| Compound | Symmetry | System | Theory | Result | measured |
|---|---|---|---|---|---|
| orthorhombic PtTiSi(010) | Pnma | d_slab = 5.7 Å | DFT-PBE | mean nearest-neighbour distance 2.463 Å; film thickness (nucleus to nucleus) 4.141 Å; minimum atomic pair distance r_min 2.336 Å | - |
| natisite-type lithium titanium silicate | - | - | DFT-PBEsol | a 6.434 Å; length of lattice vector c 4.389 Å | a = 6.438, c = 4.4 Å (X-ray powder diffraction) |